DFT results

formula & space group & case & method & remark & result & experiment \\
\hline
sodium pyrosilicate & #13 & under biaxial strain of -1% in the (001) plane & PBEsol & - & energy relative to the unstrained cell 0.606 meV/atom; mean in-plane stress, positive in tension -0.668 GPa & - \\
V3FeAl2C2 & #156 & under biaxial strain of +1% in the (0001) plane & r²SCAN & - & strain normal to the (0001) plane -0.654 % & - \\
Ta12SnRh3 & #202 & - & r²SCAN & - & calculated band gap 0.0 eV & - \\
MnGa2SbO8 & Cmmm & - & PBEsol & - & density of states within about 0.4 eV of the Fermi level 0.261 states/eV per atom; spin polarisation near the Fermi level 72.79 %; largest spin moment on one atom 1.966 μB & - \\
GaAlPSb & #156 & +1.12% shear, axes [0001] and [11-20] & r²SCAN & without LO-TO splitting & highest zone-center phonon 423 cm-1 & - \\
Zr6CrAs2 & #189 & - & SevenNet-0 (machine-learned potential) & - & volume 20 Å³/atom & - \\
chlorine & #64 & +1.5% [100] uniaxial strain & HSE06+D3 & doubtful: the cell may not be fully relaxed & lattice constant b 4.440 Å; lattice constant c 8.429 Å; density 1.839 g/cm³; mean transverse strain -0.205 % & Cl (Cmce): a = 6.24, b = 4.48, c = 8.26 Å (113 K, diffraction, on the paper's own axes); unstrained Cl2 (solid, Cmce): density = 2.03 g/cm³ (solid state) \\
Mg4S2SeTe & P4/mmm & - & WC & - & electron effective mass 0.29 m_e & - \\
C8H8I4 & P21/c & on the lattice of C8H8Br4 & r2SCAN+rVV10+SOC & - & electron effective mass 1.30 m_e & - \\
WSBr4 & P-1 & at 1 GPa & HSE06+D3 & - & calculated smallest direct gap 2.268 eV & - \\
Pt3Zn2Sn & #164 & - & PET-OMat-S (machine-learned potential) & - & volume 16 Å³/atom & - \\
Ta3Cr3Ge2 & R32 & - & LDA & doubtful: it includes the strain energy of another functional's geometry & formation energy -0.1 eV/atom & - \\
mercurous azide & #14 & pressure: 0.5 GPa & optB88-vdW & - & electron effective mass 1.73 m_e & - \\
Mg2CrTaN4 & #10 & - & revM11 & - & calculated band gap 6.5 eV & - \\
P3-type NaVS2 & - & +2% [11-20] uniaxial strain, lateral dimensions fixed & PBEsol & not the ground state & density of states within about 0.2 eV of the Fermi level 1.015 states/eV per atom; mean Fermi velocity 0.865 10⁵ m/s; spin polarisation near the Fermi level 99.65 %; largest spin moment on one atom 1.828 μB; energy relative to the unstrained cell 1.260 meV/atom; uniaxial stress, positive in tension 1.522 GPa & - \\
WSnSeS3 & - & two-dimensional crystal, keeping the WReSeS3 lattice & HSE06 & - & calculated band gap 0.0 eV & - \\
Hg2Zn3SSe4 & R3m & - & HSE06 & - & density 6.302 g/cm³; mean distance to the nearest neighbour 2.471 Å; lattice constant a 4.124 Å; lattice constant c 50.72 Å; mean distance from the Hg site to its 4 nearest neighbours 2.605 Å & - \\
B2AsSb & #160 & keeping the B2PSb lattice & PBEsol & - & elastic Debye temperature 568.2 K & - \\
C14H16N2Se6 & #2 & pressure: 4 GPa & MVS & - & hole mass (harmonic mean over directions) 1.715 m_e & - \\
NbVS4 & #12 & - & r2SCAN+D3(BJ) & - & magnetic moment 0.3 μB/atom & - \\
TiRh2Al & #225 & - & rVV10 & - & formation energy -1.0 eV/atom & - \\
YPd2Sn2 & #129 & - & PET-OMat-S (machine-learned potential) & - & formation energy -0.7 eV/atom & - \\
ZnPb4Te2Se3 & #8 & - & PBEsol & - & formation energy -0.4 eV/atom & - \\
AuGeSb & #198 & - & PET-MAD-S 1.6 (machine-learned potential) & without LO-TO splitting & highest zone-center phonon 194 cm-1 & - \\
C26H12S8 & #2 & pressure: 1 GPa & DD-r2SCANH & - & calculated band gap 2.5 eV & - \\
Sc2CoAl & P4/mmm & on the lattice of Sc2CoIn & LDA & - & density of states within about 0.2 eV of the Fermi level 0.749 states/eV per atom; mean Fermi velocity 3.399 10⁵ m/s; largest spin moment on one atom 0.000 μB & - \\
CaLa3Pt2Si2 & #8 & - & HSE06 & - & calculated band gap 0.0 eV & - \\
K2TaBr6 & #225 & - & LDA & - & volume 28 Å³/atom & - \\
ScAsO3 & R3m & - & r²SCAN & - & volume 15 Å³/atom & - \\
TiZr2S2Se4 & #156 & pressure: 0.5 GPa & rVV10 & - & bulk modulus 40 GPa & - \\
NaLaPb2O6 & P4/mmm & - & revTPSS & - & calculated band gap 0.0 eV & - \\
Ag5CoSn2 & #160 & - & r²SCAN & doubtful: it includes the strain energy of another functional's geometry & formation energy 0.2 eV/atom & - \\